DFT results

Ti3CN2 in P-3m1, No. 164; PET-OMAD-S (machine-learned potential); frequency of the lowest Γ-point optical mode (negative values denote imaginary frequencies): 189.4 1/cm
BiSbS3 in R3m, +3% uniaxial strain along [1-100]; PBE+D3(BJ); volume: 25 Å3/atom
CoNiGeSi in Pmc21, No. 26, -1.5% uniaxial strain along [100]; DFT-PBE; mean density of states in a window of roughly ±0.2 eV centred on EF: 0.371 states/eV per atom; strain energy: 0.395 meV/atom; uniaxial stress (+ tensile, − compressive): -0.811 GPa
Ta2CrC2 in R-3m, No. 166, spins alternating (11-20) planes; PW91; total magnetic moment per atom: 0.0 μB per atom
Pb2HfTiO6 in Pmm2, No. 25; SevenNet-0 (machine-learned potential); frequency of the lowest Γ-point optical mode (negative values denote imaginary frequencies): -40.80 1/cm
Li3Au in Fm-3m, No. 225; DFT-PBEsol; density: 6.039 g/cm^3
In2GaAs3 in P3m1, No. 156; PET-OMat-S+D3(BJ) (machine-learned potential); volume: 27 Å3/atom
InB2N2Sb in P3m1, at 3 GPa; r2SCAN+rVV10; mean density of states in a window of roughly ±0.2 eV centred on EF: 0.122 states/eV per atom
InY2AlN4 in P-4m2, No. 115; HSEsol; calculated minimum direct energy gap: 1.826 eV
cubic CsMnF3 in Pm-3m, on the lattice of CsCdF3; hybrid DFT (HSE06); highest spin magnetic moment among all atomic sites: 4.394 Bohr magnetons; vs experiment: unstrained CsMnF3 (Pm-3m): ordered moment 4.77 μB (for Mn, 10 K, neutron powder diffraction)
Al2PAs in P3m1, No. 156; DFT (LDA); compression modulus: 81 GPa
SiO2 in C2, No. 5, -3% uniaxial strain along [010]; PBE0; calculated bandgap energy: 8.3 eV; vs experiment: unstrained SiO2 (quartz, P3121): band gap 9.0 eV (approximate)
HfSiO4 in C2, No. 5; DFT-PBEsol; CBM effective mass: 0.98 m_e
In2GaAlO6 in P-6m2, No. 187, at 8 GPa; WC; calculated minimum direct energy gap: 2.653 eV
Nb4VN5 in C2/m, No. 12; DFT-PBEsol (remark: not the ground state); mean density of states in a window of roughly ±0.2 eV centred on EF: 0.512 states/eV per atom; highest spin magnetic moment among all atomic sites: 0.000 Bohr magnetons
Ruddlesden–Popper Li2SrNb2O7 in I4/mmm, No. 139; DFT-PBEsol; formation energy: -2.8 eV/atom
L10 FeNi in P4/mmm; MS2 (remark: doubtful: it includes the strain energy of another functional's geometry); formation energy: -0.1 eV/atom
Lu4AlNbO10 in Cc, No. 9, +1.5% biaxial strain in the (001) plane; DFT-PBE; volume: 15 Å3/atom
InS, two-dimensional crystal; DFT-PBE (remark: without LO-TO splitting); highest-frequency Γ mode without LO–TO splitting: 280 1/cm
anhydrite (CaSO4), -0.5% biaxial strain in the (100) plane; optB88-vdW; reciprocal of the direction-averaged inverse hole effective mass: 3.211 m_e; strain energy: 0.368 meV/atom; direction-averaged in-plane stress σip (positive for tension): -0.941 GPa
WMo in Cmmm, No. 65, -2% biaxial strain in the (100) plane; DFT-PBEsol; volume: 15 Å3/atom
ScGaN2 in P-3m1, No. 164, on the lattice of ScInN2; DFT-PBEsol; mean NN distance: 2.275 Å; avg. NN distance at the Ga site (6 neighbors): 2.259 Å
HFeSe2 in Pnnm, +1.5% biaxial strain in the (100) plane; DFT (LDA); maximum distance from Se to its first-shell neighbors: 1.700 Å; strain perpendicular to the (100) plane: -1.427 %
Al3PAs2 in Cmc21, -1.5% uniaxial strain along [010]; rSCAN; CBM effective mass: 0.32 m_e